Calculated properties

| Compound | Symmetry | Theory | Result | measured |
|---|---|---|---|---|
| Cs2PbHgF6 | Fm-3m | DFT (r2SCAN) | theoretical least direct gap 3.26 eV | - |
| barium lutetium magnesium oxide BaLu₂MgO₅ | Immm, #71 | hybrid DFT (HSE06) | energy of formation -3.21 eV/atom | - |
| Mn2ZnAs4 | Fd-3m | DFT (r2SCAN) | density 5.73 g/cm³; energy above competing phases 161 meV/atom; cohesive energy 2.96 eV/atom; states at Fermi level 0.33 per eV per atom | - |
| MgSiO2(OH)2 | Pm | HSE06+D3 | volume 7.0 Å³/atom | - |
| lanthanum fluoride LaF₄ | P6̄, #174 | DFT (r2SCAN) | density 5.07 g/cm³; energy above competing phases 67 meV/atom; cohesive energy 5.04 eV/atom | - |
| zirconium tantalum carbide Zr₂Ta₆C₇ | Fm3̄m, #225 | DFT (r2SCAN) | energy of formation -0.76 eV/atom | - |
| LaCsGeS₄ | P2₁, #4 | DFT-PBE | volume 30.6 Å³/atom | - |
| TaFe3B2 | P6/mmm | DFT-PBE | shear modulus 131 GPa; Young's modulus 339 GPa | - |
| Na3Mn2O5 | P-1 | r2SCAN+U | density 4.03 g/cm³; energy above competing phases 34 meV/atom | - |
| thallium silver oxide TlAg₃O₃ | P2/c, #13 | DFT (r2SCAN) | density 8.54 g/cm³; energy above competing phases 23 meV/atom; cohesive energy 3.10 eV/atom; states at Fermi level 0.13 per eV per atom | - |
| rubidium sodium gold telluride RbNa₂Au₃Te₃ | R3̄c, #167 | DFT (r2SCAN) | energy of formation -0.64 eV/atom | - |
| silver copper selenide AgCuSe | Cmcm, #63 | r2SCAN+rVV10 | density 7.39 g/cm³; cohesive energy 3.38 eV/atom; states at Fermi level 0.051 per eV per atom | AgCuSe (eucairite): density 7.887 g/cm³ (X-ray density) |
| VInCu₂Ba₄O₁₀ | Fmm2, #42 | hybrid DFT (HSE06) | theoretical band gap 2.26 eV | - |
| Sn₂SiO₄ | C2/c, #15 | r2SCAN+U | energy of formation -2.11 eV/atom | - |
| ZnAl2Se4 | I-4 | r2SCANh | theoretical least direct gap 3.46 eV; density 4.28 g/cm³; energy above competing phases -30 meV/atom | band gap 3.68 eV (single crystal, 10 K, direct, from A exciton series limit, E\|\|c, excitonic reflection spectra), density 4.37 g/cm³ (direct experimental density, not x-ray) |
| barium manganese ruthenium antimonide BaMnRuSb₂ | P4/nmm, #129 | DFT (r2SCAN) | energy of formation -0.63 eV/atom | - |
| cesium gold antimonide Cs₃Au₃Sb₂ | R3̄m, #166 | HSEsol | energy of formation -0.50 eV/atom | - |
| EuB₂O₃F₂ | P31m, #157 | DFT (r2SCAN) | volume 9.9 Å³/atom | - |
| Cr₂MoC₂N | R3̄m, #166 | DFT-PBE | volume 8.9 Å³/atom | - |
| Cs4BaBr6 | R-3c | r2SCAN+rVV10 | density 3.96 g/cm³; cohesive energy 3.44 eV/atom | - |
| AgCuS | Cmcm | DFT (r2SCAN) | theoretical band gap 0.40 eV | AgCuS (room-temperature orthorhombic (beta), Cmc21): band gap 0.9 eV (optical diffuse reflectance) |
| intermetallic MnNiIr₂ | P6̄m2, #187 | DFT (r2SCAN) | density 15.60 g/cm³; energy above competing phases 119 meV/atom; cohesive energy 5.66 eV/atom; states at Fermi level 0.93 per eV per atom | - |
| cesium thallium nickel oxide Cs₂TlNiO₄ | Cmc2₁, #36 | r2SCAN+U | density 5.81 g/cm³; energy above competing phases 51 meV/atom | - |
| Re₂Na₂BAs₂ | I4/mmm, #139 | DFT (r2SCAN) | volume 18.0 Å³/atom | - |